DFT results

DFT (PBE) gives tetragonal ordered BaZr0.5Ti0.5O3 (P4mm) a mean atomic volume of 14.2 Å³ per atom. rev-vdW-DF2 predicts that rhombohedral MnFeBr6 (R3) (under biaxial strain of +3.6% in the (0001) plane) has a mean atomic volume of 27.9 Å³ per atom. DFT-LDA gives tetragonal Rb2CsScF6 (I4/m) (under biaxial strain of -2.4% in the (110) plane) a mean atomic volume of 18.2 Å³ per atom. SevenNet-0 (machine-learned potential) gives cubic ordered SnSe0.75S0.25 (Pm-3m) a mean atomic volume of 27.1 Å³ per atom. DFT (PBE) gives rhombohedral Cd6HgTe7 (R3m) ([0001] axis strained uniaxially by -3%) a mean atomic volume of 36.0 Å³ per atom. DFT (PBEsol) gives C15 ScAl2 (Fd-3m) a mean atomic volume of 17.8 Å³ per atom. PET-OMAD-S (machine-learned potential) gives tetragonal InNaO (P4/mmm) a mean atomic volume of 16.7 Å³ per atom. DFT (r2SCAN) gives orthorhombic ordered In0.5Ga0.5Te (I222) (under 2 GPa pressure) a mean atomic volume of 28.9 Å³ per atom. DFT (PBEsol) predicts that IrRh2Al3 (C2/m) (-1.2% biaxial strain in the (001) plane) has a mean atomic volume of 13.0 Å³ per atom. PET-OMAD-S (machine-learned potential) gives rhombohedral BaAl2ZrO6 (R32) (under 2 GPa pressure) a mean atomic volume of 10.7 Å³ per atom. MACE-MPA-0 (machine-learned potential) predicts that B4NPAs2 (R3m) has a mean atomic volume of 11.5 Å³ per atom. CHGNet 0.3.0 (machine-learned potential) gives trigonal ordered Al1.5In0.5NAs (P3m1) (33% unlike-species pairs, P3m1 ordering) (remark: doubtful: it relaxed to a cell whose proportions differ from the given one's by over 8%) a mean atomic volume of 17.7 Å³ per atom. DFT (PBE) predicts that rhombohedral ordered In0.6Ga0.4P0.4As0.6 (R3m) has a mean atomic volume of 26.0 Å³ per atom. PBE+U predicts that orthorhombic KLi2MnO3 (Cmcm) has a mean atomic volume of 12.8 Å³ per atom. DFT (PBEsol) gives zinc-blende FeN (F-43m) a mean atomic volume of 9.2 Å³ per atom. Measurements on it find a volume of 9.99 Å³/atom (diffraction). DFT (PBE) gives α-AlF3 (R-3c) a mean atomic volume of 11.8 Å³ per atom. When it is measured, the volume is 10.92 Å³/atom (diffraction).